Computed values

monoclinic C15H16N4O2 (#9) | HSE06 | calculated minimum vertical gap between the valence and conduction bands 4.61 eV | calculated fundamental gap including spin–orbit effects 4.58 eV
C22H34O4 (P-1) | HSE06 | calculated minimum vertical gap between the valence and conduction bands 6.02 eV | calculated fundamental gap including spin–orbit effects 5.94 eV
C14H13BrO4 (P-1) | r2SCAN+rVV10 | calculated minimum vertical gap between the valence and conduction bands 3.27 eV
monoclinic cerium erbium sulfide (CeEr3S6) (#11) | HSE06 (remark: 4f levels left out) | calculated minimum vertical gap between the valence and conduction bands 1.76 eV
rhombohedral As1 Ba1 Ca1 Cl1 (#160) | r2SCAN+rVV10 | calculated minimum vertical gap between the valence and conduction bands 1.60 eV
rhombohedral silver neptunium iodide (Ag2NpI6) (#146) | HSE06 | calculated minimum vertical gap between the valence and conduction bands 1.64 eV
SrBiO3 (C2/c) | HSE06 | calculated minimum vertical gap between the valence and conduction bands 1.44 eV | calculated fundamental gap including spin–orbit effects 1.30 eV | calculated direct band gap with SOC 1.35 eV
tetragonal lithium cadmium indium fluoride (LiCdInF6) (#102) | HSE06 | calculated minimum vertical gap between the valence and conduction bands 6.42 eV | calculated fundamental gap including spin–orbit effects 6.09 eV
triclinic C9H7BrCuN3O2 (#2) | HSE06 | calculated minimum vertical gap between the valence and conduction bands 2.28 eV | calculated fundamental gap including spin–orbit effects 2.27 eV
monoclinic thallium niobium oxide (TlNbO4) (#13) | HSE06 | calculated minimum vertical gap between the valence and conduction bands 3.68 eV | calculated fundamental gap including spin–orbit effects 3.56 eV | calculated direct band gap with SOC 3.68 eV
BaAsF5 (Pbcm) | HSE06 | calculated minimum vertical gap between the valence and conduction bands 6.75 eV | calculated fundamental gap including spin–orbit effects 6.73 eV
monoclinic Br2 F4 Hg1 Ru1 (#12) | HSE06 | calculated minimum vertical gap between the valence and conduction bands 2.38 eV
stannite-type Cu2MnGeSe4 | HSE06 | calculated minimum vertical gap between the valence and conduction bands 1.16 eV; vs experiment: Cu2MnGeSe4 (Pmn21): band gap 1.48 eV
monoclinic cesium barium tantalum sulfide (CsBaTaS4) (#11) | HSE06 | calculated minimum vertical gap between the valence and conduction bands 3.67 eV | calculated fundamental gap including spin–orbit effects 3.61 eV | calculated direct band gap with SOC 3.67 eV
orthorhombic calcium zirconate (#62) | HSE06 | calculated minimum vertical gap between the valence and conduction bands 5.64 eV | calculated fundamental gap including spin–orbit effects 5.63 eV
triclinic copper palladium oxide (CuPdO3) (#2) | HSE06 | calculated minimum vertical gap between the valence and conduction bands 2.50 eV